Crystal & Symmetry & System & Theory & Remark & Computed band gap [eV] & lab value \\
\hline
W$_{2}$Nb$_{2}$SSe$_{7}$ & Pm & -1% biaxial strain parallel to (001) & PBE+D3(BJ) & - & 0.00 & - \\
SnTiS$_{4}$ & Cm & -3% biaxial strain parallel to (100), zero out-of-plane strain & PBE+D3(BJ) & - & 0.00 & - \\
TiHfPbSrO$_{6}$ & Pm & external pressure of 6 GPa & DFT-HSE06 & - & 3.72 & - \\
Al$_{2}$InN$_{3}$ & Cm & +2% biaxial strain parallel to (010) & PBE0@PBE & - & 3.14 & - \\
Sn$_{2}$Si$_{3}$GeSb$_{8}$ & Pm & - & HSE03 & - & 0.00 & - \\
Sn$_{2}$ZnGeO$_{4}$ & Cm & external pressure of 8 GPa & GW (G0W0 from PBEsol) & - & 1.73 & - \\
CoNa₅O₂S & P4/mmm, no. 123 & -1.5% equibiaxial strain in (001), other strain components zero & PBE0 & - & 3.31 & - \\
Cr$_{2}$MoSi$_{6}$ & C222 & +0.5% biaxial strain parallel to (001) & DFT-PBE & - & 0.23 & - \\
InNaO & P4/mmm & +1.5% biaxial strain in the (110) plane & DFT-PBEsol & - & 0.00 & - \\
PbTiSr$_{2}$O$_{6}$ & P4/mmm & external pressure of 6 GPa & DFT-PBEsol & - & 0.79 & - \\
ordered WSe$_{0.5}$Te$_{1.5}$ & P3m1 & - & GW (G0W0 from PBE) & doubtful & 1.00 & - \\
Ti$_{2}$PbSrO$_{6}$ & Pmm2 & [001], [100] shear strain component = +4.5% & DFT-PBEsol & - & 2.17 & Pb0.5Sr0.5TiO3 (alloy): optical gap = 3.55 eV (film) \\
alpha-stannous oxide & - & -1.5% biaxial strain parallel to (001) & r2SCAN+rVV10 & - & 0.00 & unstrained SnO (P4/nmm): band gap = 0.7 eV \\
Ru$_{3}$Cr$_{3}$P$_{2}$ & Pm & at the lattice parameters of Mo$_{3}$Ru$_{3}$P$_{2}$ & DFT-r2SCAN & doubtful & 0.00 & - \\
VNb$_{2}$Ta$_{3}$N$_{6}$ & P$\bar{6}$ & - & RPBE & - & 0.00 & - \\
titanium orthosilicate & Cmmm & +1.5% biaxial strain parallel to (001) & vdW-DF-cx & - & 1.08 & - \\
ZrHf5C6 & C2/m & - & LAK & - & 0.00 & - \\
silicon dioxide & Pna2$_{1}$ & - & PBE+D3(BJ) & - & 5.78 & SiO2 (amorphous, fused silica): band gap = 9.0 eV (298 K) \\
AlGa$_{2}$As$_{3}$ & Imm2 & - & DFT-HSE06 & - & 1.85 & - \\
Ca2ZrMnBi4 & P-4m2 & - & DFT-r2SCAN & - & 0.00 & - \\
HfTa2Mo2C5 & C2/m & - & DFT-r2SCAN & - & 0.00 & - \\
Hf$_{2}$LaKO$_{6}$ & Amm2 & - & HSE06@PBE & - & 5.42 & - \\
Pb2ZrSiO6 & Amm2 & - & DFT-PBEsol & - & 2.21 & - \\
Sn$_{2}$Ti$_{2}$S$_{7}$Se & P3m1 & uniaxial [1$\bar{1}$00] strain of +0.8% & PBE+D3(BJ) & - & 0.00 & - \\